Simulation summary

Crystal & Symmetry & System & Theory & Remark & Result & experimental value \\
\hline
SbFeO3 & Pm, #6 & - & TM & not the ground state & magnetization M 1.0 Bohr magnetons per atom & - \\
Cs3F2Cl & P-3m1 & - & DFT-PBEsol & - & bulk modulus B 21 GPa & - \\
AlRh2Mg & Fm-3m, #225 & - & AM05 & - & volume per atom 14 Å³ per atom & - \\
MoNbN & P31m, #157 & - & MACE-MPA-0 (machine-learned potential) & without LO-TO splitting & highest optical phonon frequency at Γ 484 cm-1 & - \\
SiBiSe3 & R-3, #148 & - & rev-vdW-DF2 & without LO-TO splitting & highest optical phonon frequency at Γ 517 cm-1 & - \\
MnNa2GeS4 & I-4, #82 & - & PET-OMat-S (machine-learned potential) & - & formation energy from the elements -0.8 eV atom⁻¹ & - \\
HfCaNa2Te4 & P2/m, #10 & - & DFT-PBEsol & - & Debye temperature (elastic) 197.8 K & - \\
ordered Ba0.5Sr0.5NbO3 & Fm-3m, #225 & pressure: 7.5 GPa & r2SCAN+SOC & - & DOS near EF (about ±0.2 eV) 0.232 states/eV per atom & - \\
ZnCd2Te3 & P3m1, #156 & under biaxial strain of +1% in the (0001) plane & Stillinger-Weber (force field) & - & lowest zone-center optical phonon frequency (negative if imaginary) 42.75 cm-1 & - \\
SrAsH & P2_1/m, #11 & under biaxial strain of +1.6% in the (010) plane & DD-RSH-CAM & - & calculated band-gap energy 1.5 eV & - \\
BiIn & P4/nmm, #129 & - & HSEsol & without LO-TO splitting & highest optical phonon frequency at Γ 132 cm-1 & - \\
MgZn3S2Te2 & R3m & - & DFT-HSE06 & - & calculated band-gap energy 1.4 eV & - \\
AlCr2B & P6_3/mmc, #194 & - & DFT-PBEsol & without LO-TO splitting & highest optical phonon frequency at Γ 728 cm-1 & - \\
Ga6AsP3Sb2 & P1, #1 & - & HSE12s & - & calculated direct band gap 1.379 eV & - \\
ordered Mg0.25Cd0.75Se0.25Te0.75 & P3m1, #156 & -1.5% axial strain in the [11-20] direction & DFT-HSE06 & - & lowest zone-center optical phonon frequency (negative if imaginary) 25.56 cm-1 & - \\
NiFe5 & P4/mmm, #123 & - & DFT (LDA) & not the ground state & DOS near EF (about ±0.2 eV) 0.931 states/eV per atom; DOS spin polarization near EF -21.94 %; largest local spin magnetic moment μ_spin 2.461 μB & - \\
Sr4MgO5 & I4/mmm & - & MACE-MPA-0 (machine-learned potential) & - & formation energy from the elements -2.7 eV atom⁻¹ & - \\
Al2SSe2 & Imm2, #44 & - & DFT-PBEsol & - & zero-frequency electronic refractive index (directional average) 2.408 & - \\
La3As2S & P-3m1, #164 & - & DFT-PBEsol & - & ρλ perpendicular to the c-axis 23.93 10⁻¹⁶ Ω m²; ρλ figure of merit for c-axis transport 27.41 10⁻¹⁶ Ω m²; Poisson's ratio (Voigt–Reuss–Hill average) 0.260; polycrystalline longitudinal elastic wave velocity vl 4.700 km/s; transverse acoustic velocity vT in polycrystalline form 2.676 km/s; Debye temperature (elastic) 294.5 K & - \\
L10 MnIr & - & +1.8% shear, axes [110] and [001] & PBEsol+DMFT & - & maximum long-time d-shell magnetic moment in the paramagnetic phase 3.052 μB; largest instantaneous d-shell moment m_inst 3.347 μB & - \\
NiP2 & Pnnm, #58 & - & PET-OMAD-S (machine-learned potential) & - & volume per atom 13 Å³ per atom & NiP2 (C2/c): volume 14.50 Å³/atom (diffraction) \\
TiSiC2 & R3m, #160 & - & WC & doubtful: it includes the strain energy of another functional's geometry & formation energy from the elements -0.1 eV atom⁻¹ & - \\
Ga2Cu4Zr3 & P-62m, #189 & - & DFT-r2SCAN & - & mass per unit volume 7.713 g cm⁻³; nearest-neighbor distance averaged over all atoms 2.544 angstrom; unit-cell edge length a 6.474 angstrom; c-axis length 3.958 angstrom; mean Ga-site bond distance (CN = 9) 2.706 angstrom & - \\
BeZnSnPbBi4 & I-4 & - & PET-OMat-S (machine-learned potential) & - & lowest zone-center optical phonon frequency (negative if imaginary) 31.65 cm-1 & - \\
cubic V2Hf & Fd-3m, #227 & fixed TaV2 cell & PET-OMat-S (machine-learned potential) & without LO-TO splitting & highest optical phonon frequency at Γ 318 cm-1 & - \\
Cs2AgCl & P4/mmm & - & RS-DDH & - & calculated band-gap energy 1.4 eV & - \\
Ba2N2F & C2/c, #15 & - & PET-MAD-S 1.6 (machine-learned potential) & - & lowest zone-center optical phonon frequency (negative if imaginary) 65.47 cm-1 & - \\
Ga2InP2As & I-4m2, #119 & - & GFN1-xTB (tight binding) & without LO-TO splitting & highest optical phonon frequency at Γ 337 cm-1 & - \\
Al3Ga2InAs6 & P3m1, #156 & under biaxial strain of +1.5% in the (0001) plane & r2SCAN+D3(BJ)-ATM & - & ΔE vs. the undeformed cell 5.380 meV atom⁻¹; mean in-plane stress (negative in compression) 2.387 GPa & - \\
CdZn3S3Te & Cm & +3% uniaxial strain along [100] & Stillinger-Weber (force field) & without LO-TO splitting & highest optical phonon frequency at Γ 431 cm-1 & - \\
ordered Cd0.5Hg0.25Zn0.25Se & R3m, #160 & - & DFT (LDA) & - & formation energy from the elements -0.4 eV atom⁻¹ & - \\
GeSi8C & R3m, #160 & under biaxial strain of +1% in the (10-10) plane & PET-OMat-S (machine-learned potential) & - & lowest zone-center optical phonon frequency (negative if imaginary) 70.02 cm-1 & - \\